DFT results

PBE gives tetragonal CdIBr (space group P4/nmm, #129) a volume of 33 Å³/atom.

LDA predicts that PbSiPAs (space group R3m) has a volume of 23 Å³/atom.

GW (G0W0 from PBE) predicts that trigonal gallium aluminum antimonide (GaAl2Sb3) (space group P3m1, #156) (ε_[0001] = -1.2%, uniaxial) has a theoretical smallest direct gap of 0.711 eV.

PET-OMAD-S (machine-learned potential) predicts that trigonal Sn2SbAuSe5 (space group P3m1, #156) has a formation energy of -0.2 eV/atom.

PBEsol predicts that zinc blende aluminum antimonide (under an applied pressure of 4.5 GPa) has a volume of 27 Å³/atom. Measurements on AlSb (F-43m) at ambient pressure find a volume of 28.86 Å³/atom (diffraction).

PBEsol gives rhombohedral iron cobalt silicide (FeCoSi4) (space group R-3m, #166) a volume of 13 Å³/atom.

r2SCAN predicts that monoclinic Al2GeSiO7 (space group Cm, #8) (biaxially strained by +1% in the (001) plane) has a theoretical smallest direct gap of 4.167 eV.

PBE gives tetragonal palladium bismuth aluminum iodide (Pd3Bi2AlI2) (space group I-4m2, #119) a theoretical band gap of 0.0 eV.